Simulation summary

compound; symmetry; case; theory; remark; result; observed
α-quartz-type FePO4; P3121; -; r²SCAN+U; -; mean atomic volume 13.8 Å3/atom; volume 13.62 Å³/atom (173 K, diffraction)
tetragonal Ti4NbN4; I4/m; -; DFT-r2SCAN; -; "rigidity modulus 155 GPa; Young's modulus of elasticity 389 GPa"; -
monoclinic Zn2Sn2AsP3; C2; -; the study of doping limits (r²SCAN, against HSE06's band edges); -; "E_CBM − E_pin for n-type doping 0.11 eV; VBM-referenced Fermi energy at the hole-doping limit -0.06 eV"; -
rhombohedral Mg2Ge3O8; R-3m; -; derived from a search for surface states (r²SCAN); -; fraction of the bulk semilocal band gap retained at the surface 100 %; -
Ta63WN64; Fmmm; -; DFT-r2SCAN; -; "ρ_calc 15.08 g/cm^3; E_compound − E_competing phases 370 meV per atom; cohesive energy (E_coh) 7.35 eV/atom; density of states at the Fermi energy 0.28 per eV per atom"; -
orthorhombic dicalcium stannide; -; -; DFT-r2SCAN; -; mean atomic volume 31.9 Å3/atom; -
CsCl-type CaCd; -; -; r²SCAN+rVV10; -; "ρ_calc 4.64 g/cm^3; cohesive energy (E_coh) 2.14 eV/atom; density of states at the Fermi energy 0.583 per eV per atom"; -
ScO; Fm-3m; (100) surface; DFT-r2SCAN; -; r2SCAN-calculated energy of nondissociative adsorption of H2 -0.09 eV; -
corundum-type Mg4Ta2O9; -; -; QSGW with the vertex; -; "bandgap Eg (QSGW + vertex) 7.93 eV; Eg^dir (QSGW + vertex) 7.93 eV"; -
(10-12) hexagonal Zr3Ti2Al3 surface; P6_3/mcm; -; DFT-r2SCAN; -; surface energy per unit area 1.87 J/m2; -
SrAu2Ge2; I4/mmm; -; DFT (LDA); -; E_form -0.55 eV/atom; -
(111) orthorhombic potassium wolframate surface; Pnma; -; r²SCAN+rVV10; -; surface energy per unit area 0.37 J/m2; -
HoIr; Pm-3m; -; DFT-r2SCAN; -; mean atomic volume 19.4 Å3/atom; volume 19.36 Å³/atom (diffraction)
Co8Si; I4/mmm; -; DFT-r2SCAN; -; mean atomic volume 10.8 Å3/atom; -
trigonal Sc3Mg2Tc; P-3m1; -; r²SCAN+rVV10; -; mean atomic volume 20.1 Å3/atom; -
orthorhombic Tm2TiO5; Pnma; -; DFT-r2SCAN; -; "rigidity modulus 77 GPa; Young's modulus of elasticity 200 GPa"; -
NaBiS2; R-3m; -; r²SCAN+rVV10; -; compression modulus 47 GPa; -
L12 Cu3Al; Pm-3m; (111) surface; RPBE; on (111), C next to Cu, O to Al and Cu; "dissociative adsorption barrier of gas-phase CO2 (RPBE) 1 eV; RPBE energy of CO2 fragments coadsorbed on neighboring sites 0.31 eV; RPBE energy of the CO2 dissociation transition state relative to the gas-phase molecule and clean surface 1.00 eV"; -
monoclinic Lu8Y7FeO16(O2)8; Cm; plane: (2 0 -1); DFT-r2SCAN; -; strain-induced band-gap shift ΔEg (1% in-plane tension) -20 meV; -
orthorhombic Mn2Co3Al; Cmmm; -; DFT-r2SCAN; -; "charge-current spin polarization Pj (majority spin positive) 87 %; ωp,min over all directions 2.37 eV; largest principal value of the plasma frequency tensor 3.80 eV; ρ0λ 18.2 10⁻¹⁶ Ω m²; best-axis ρλ product 14.0 10⁻¹⁶ Ω m²; ρλ along the worst axis 33.3 10⁻¹⁶ Ω m²"; -
C40 NbSi2; P6422; (10-12) surface; DFT-r2SCAN; -; WF 4.82 eV; NbSi2 (P6222): work function 4.34 eV
Sr3Sc2O5Se; P4/mmm; -; DFT-r2SCAN; -; magnetic moment 0.00 μ_B/atom; -
orthorhombic Y2MoTe3O12; Pnma; -; r²SCAN+rVV10; -; "rigidity modulus 43 GPa; Young's modulus of elasticity 107 GPa"; -
alpha-Si3N4; P31c; -; r²SCAN+rVV10; -; E_form -1.34 eV/atom; formation enthalpy -828.7 kJ/mol, or -1.227 eV/atom (powder, 298.15 K, fluorine combustion calorimetry)
Bi24PtSb7Se48; Cm; -; r²SCAN+rVV10; -; "ρ_calc 7.02 g/cm^3; E_compound − E_competing phases 49 meV per atom; cohesive energy (E_coh) 3.06 eV/atom"; -
(111) Ti2Ni-type Mg2Pd surface; -; -; DFT-r2SCAN; -; surface energy per unit area 1.00 J/m2; -
hexagonal Y5CuPb3; P6_3/mcm; -; r²SCAN+rVV10; -; magnetic moment 0.00 μ_B/atom; -
triclinic La4Bi2O9; P1; -; DFT-r2SCAN; -; magnetic moment 0.00 μ_B/atom; -
cubic Be32TeSe31; P-43m; -; DFT-r2SCAN; -; "ρ_calc 4.27 g/cm^3; E_compound − E_competing phases 5 meV per atom; cohesive energy (E_coh) 4.08 eV/atom"; -
wurtzite-derived magnesium germanium nitride; -; -; DFT-PBEsol; -; "ρ_calc 4.40 g/cm^3; E_compound − E_competing phases -243 meV per atom"; density 4.41 g/cm³ (X-ray density, X-ray powder diffraction)
BaMg6Ag4; P-6m2; (21-30) surface; DFT-r2SCAN; -; surface energy per unit area 0.76 J/m2; -
KN3O4; P21/c; -; DFT-r2SCAN; -; mean atomic volume 13.4 Å3/atom; -